Calculated properties

| formula | symmetry | system | theory | remark | result | measured |
|---|---|---|---|---|---|---|
| Co1 Cu1 Ti2 | P4/mmm | ε_biax = +1% in the (100) plane | GGA-PBE | - | net moment 0.09 μB per atom | - |
| MnCo3 | Pm-3m | - | r²SCAN | doubtful | net moment 2.26 μB per atom | Co0.75Mn0.25 (alloy, Fm-3m): saturation moment per atom 0.5 μB (magnetisation) |
| B2 CoAl | Pm-3m | - | GGA-PBEsol | - | elastic constant C44 152.3 GPa; Poisson's ratio (Hill average) 0.246; longitudinal speed of sound in a polycrystal 7.454 km/s; transverse speed of sound in a polycrystal 4.325 km/s; elastic Debye temperature 637.7 K | Debye temperature 630 K (calorimetric, adiabatic low-temperature calorimetry) |
| tungsten diselenide | - | two-dimensional crystal | GGA-PBE | - | calculated band gap 1.68 eV | - |
| Al1 Ga1 S3 | Cc | ε_biax = -1.5% in the (001) plane | GGA-PBEsol | - | calculated smallest direct gap 2.227 eV | - |
| Sc3In2N5 | R-3m | -1.2% biaxial strain in the (0001) plane | PET-OMAD-S (machine-learned potential) | - | volume 11.5 Å³ per atom | - |
| Al3 O6 Sc1 | P-3m1 | ε_biax = -1% in the (0001) plane | rigid-ion Morse (force field) | - | volume 9.4 Å³ per atom | - |
| bcc palladium | - | - | SevenNet-l3i5 (machine-learned potential) | - | energy relative to the I4/mmm structure 5.32 meV/atom | - |